MnHgS₂ (P3m1) by DFT (LDA) (remark: not the ground state; doubtful) → density of states within about 0.2 eV of the Fermi level 0.117 states/eV per atom, spin polarisation near the Fermi level -15.20 %
KTe (P6̄2m) by DFT-PBEsol → volume 42 Å³ per atom; vs measured: volume 43.66 Å³/atom (diffraction)
La₂YAlO₆ (Amm2) by DFT-PBEsol → electron effective mass 0.69 electron masses
RuNiSi₄ (P4/mmm) by DFT (LDA) → density of states within about 0.2 eV of the Fermi level 0.334 states/eV per atom